Calculated properties

r2SCAN run on YB3O6 [Ibam, #72], +2.4% equibiaxial strain in (100) finished: largest B–ligand distance in the first coordination shell = 1.470 angstrom, out-of-plane strain normal to (100) = -1.567 %
PBE+D3(BJ) run on SnCdS2 [R3m, #160], [1-100] axis strained by +1.5%, remaining dimensions unchanged (remark: doubtful) finished: orientationally averaged electronic relative permittivity εr,∞ = 8.974, directionally averaged long-wavelength refractive index = 2.996
PBEsol run on GaAlN2 [P3m1], -3% biaxial strain in the (0001) plane finished: conduction-band effective mass = 0.26 m₀
PBE run on NiPd2B3 [Cmcm, #63], [010] axis strained by +3%, remaining dimensions unchanged finished: average DOS within approximately ±0.4 eV of the Fermi level = 0.325 states/eV per atom
optB86b-vdW run on GeZrO4 [P-4m2, #115] (remark: doubtful) finished: directionally averaged hole effective mass (harmonic mean) = 1.570 m₀
HSE06@PBE run on TaYO4 [P-4m2, #115], at 4.5 gigapascals finished: theoretical minimum direct band gap = 4.809 eV [lab value: TaYO4 (C2/c) at ambient pressure: band gap 5.0 eV (transmittance)]
r²SCAN+rVV10 run on MnCd3Te4 [Pmm2, #25], under biaxial strain of +4.5% in the (001) plane, other dimensions fixed finished: directionally averaged hole effective mass (harmonic mean) = 0.278 m₀, largest local spin magnetic moment μ_spin = 4.499 μB
MACE-MPA-0 (machine-learned potential) run on Hf4TiC5 [Immm], -0.8% biaxial strain in the (100) plane finished: average volume per atom = 12.0 Å³ per atom